Compound; Space group; measured; Theory; Result
MgGa2GeN4; I-42m, No. 121; -; r²SCAN+rVV10; net magnetization 0.00 μB/atom
Y2TiWO8; I-4, No. 82; -; G0W0@r²SCAN; calculated difference between the direct and fundamental G0W0 band gaps without excitonic effects 0.13 eV
cristobalite-type BAsO4; -; volume 11.26 Å³/atom (diffraction); r2SCAN; average volume per atom 11.4 Å3/atom
defect chalcopyrite CdGa2Te4; -; -; r2SCAN; K0 30 GPa